Simulation summary

DFT-r2SCAN run on Ta8MnMo in P-1, at 5 GPa finished: lowest ω_opt(Γ) (< 0 if imaginary) = 111.6 cm^-1
HSEsol run on TiIrRh2 in P4/mmm finished: calculated bandgap = 0.0 eV
vdW-DF-cx run on hcp Fe in P63/mmc finished: lowest ω_opt(Γ) (< 0 if imaginary) = 249.0 cm^-1
PET-OMat-S (machine-learned potential) run on ordered AlP0.5Sb0.5 in R3m, ε_biax = -1.2% in the (0001) plane finished: volume = 25 Å^3/atom
DFT-PBEsol run on ordered GaP0.2As0.6Sb0.2 in R3m, uniaxial [11-20] strain of +2.25%, laterally clamped finished: energy relative to the unstrained structure = 4.103 meV/atom, uniaxial stress (+ tensile, − compressive) = 2.579 GPa
HISS run on LiCoNiGe in F-43m finished: calculated bandgap = 0.0 eV
DFT-r2SCAN run on CaYPdAg in F-43m finished: volume = 23 Å^3/atom
DFT-r2SCAN run on Ag2As in P4/nmm finished: crystal density = 8.581 g/cm^3, average nearest-neighbor distance ⟨d_NN⟩ = 2.690 Å, unit cell dimension a = 4.117 Å, unit cell dimension c = 6.638 Å, average distance from the Ag site to the atoms in its nearest-neighbour shell = 2.892 Å
optB86b-vdW run on MnS2 in R-3m finished: average DOS within approximately ±0.2 eV of the Fermi level = 0.446 states/eV per atom, mean Fermi velocity ⟨v_F⟩ = 2.448 10⁵ m/s, electron spin polarization in an energy window around E_F = -13.66 %, maximum site-projected spin moment = 2.729 μ_B [measured: MnS2 (pyrite, Pa-3): ordered moment = 5 μB (for Mn)]
DD-RSH-CAM run on Cd3Sn2ZnO6 in C2 finished: calculated lowest direct bandgap = 2.764 eV
r2SCAN+D3(BJ) run on VP2 in C2/m, under uniaxial strain of -1.6% in the [001] direction finished: average DOS within approximately ±0.2 eV of the Fermi level = 0.120 states/eV per atom, energy relative to the unstrained structure = 3.653 meV/atom, uniaxial stress (+ tensile, − compressive) = -5.572 GPa
SevenNet-0+D3(BJ) (machine-learned potential) run on antifluorite Mg2C, ε_biax = -1.5% in the (001) plane (remark: without LO-TO splitting) finished: maximum zone-center phonon frequency (no LO-TO splitting) = 552 cm^-1
GAM run on B3N2P in I-4m2, under uniaxial strain of -2.4% in the [110] direction finished: calculated lowest direct bandgap = 1.704 eV
DFT (LDA) run on NaLi2MoF6 in R-3, under uniaxial strain of -3% in the [0001] direction finished: magnetic moment = 0.3 Bohr magnetons per atom
DFT-HSE06 run on Sr2BN2H in R-3m, lattice fixed to that of Ba2BN2H finished: average nearest-neighbor distance ⟨d_NN⟩ = 2.074 Å, average nearest-neighbor distance at the 3-coordinate Sr site = 2.608 Å
DFT-r2SCAN run on LuCoPO in P4/nmm, ε_biax = +0.75% in the (001) plane finished: average DOS within approximately ±0.2 eV of the Fermi level = 0.212 states/eV per atom, electron spin polarization in an energy window around E_F = 33.00 %, maximum site-projected spin moment = 0.565 μ_B, energy relative to the unstrained structure = 1.269 meV/atom, mean in-plane stress σ_∥ (positive = tensile) = 1.954 GPa
DFT (LDA) run on gamma-CuI in F-43m, at 0.5 GPa finished: volume = 25 Å^3/atom [measured: CuI (F-43m) at ambient pressure: volume = 29.08 Å³/atom (diffraction)]
TASK run on ordered In0.4Al0.6P0.2As0.8 in I-4m2, +2.4% shear, axes [001] and [100] finished: calculated lowest direct bandgap = 2.074 eV
MACE-MPA-0 (machine-learned potential) run on ordered EuHf0.5Zr0.5P2 in P2/m (remark: not the ground state) finished: VRH shear modulus G = 65.25 GPa, Young's modulus (Voigt–Reuss–Hill average) = 156.5 GPa, Poisson's ratio ν_H in the Hill approximation = 0.199, polycrystalline P-wave velocity = 5.101 km s⁻¹, polycrystalline shear wave velocity = 3.126 km s⁻¹, elastic-constant Debye temperature T_D = 368.4 K
DFT (LDA) run on half-Heusler NbRhSn, under uniaxial strain of +0.75% in the [111] direction finished: calculated bandgap = 0.6 eV
GFN1-xTB (tight binding) run on Ti6O in P-31m, -2% biaxial strain in the (11-20) plane finished: lowest ω_opt(Γ) (< 0 if imaginary) = 161.0 cm^-1
rev-vdW-DF2 run on Mo3N in P6_322 finished: average DOS within approximately ±0.2 eV of the Fermi level = 0.696 states/eV per atom
PET-OMAD-S (machine-learned potential) run on ordered ScSb0.5P0.5 in P6_3/mmc finished: VRH shear modulus G = 41.95 GPa, Young's modulus (Voigt–Reuss–Hill average) = 107.5 GPa, c11 = 114.4 GPa, c12 = 50.36 GPa, c13 = 71.62 GPa, c33 = 129.6 GPa
MACE-MPA-0 (machine-learned potential) run on LuWO4 in P2/c, ε_biax = +1.6% in the (010) plane (remark: without LO-TO splitting) finished: maximum zone-center phonon frequency (no LO-TO splitting) = 690 cm^-1
SevenNet-l3i5 (machine-learned potential) run on MgSnAsSb in R3m finished: VRH shear modulus G = 10.35 GPa, Young's modulus (Voigt–Reuss–Hill average) = 28.36 GPa, c11 = 59.86 GPa, c12 = 33.05 GPa, c13 = 22.61 GPa, c33 = 54.12 GPa
DFT-PBEsol run on Lu2Zr2O7 in C2/m finished: hole effective mass (harmonic mean over directions) = 1.866 m_0
DFT-HSE06 run on ordered Mg0.5Cd0.25Zn0.25O in R3m, uniaxial [0001] strain of +3%, laterally clamped finished: calculated bandgap = 2.8 eV
rVV10 run on InGeS3 in C2/m finished: lowest ω_opt(Γ) (< 0 if imaginary) = 29.96 cm^-1
LDA+U run on CuGa2AsSeS in C222_1 finished: volume = 20 Å^3/atom
DFT-PBEsol run on RuCo2GeSi2 in P4mm finished: volume = 12 Å^3/atom
DFT-HSE06 run on Hf2Ge in I4/mcm finished: volume = 19 Å^3/atom
DFT-r2SCAN run on Ra2SrBr6 in P-62m finished: calculated lowest direct bandgap = 4.226 eV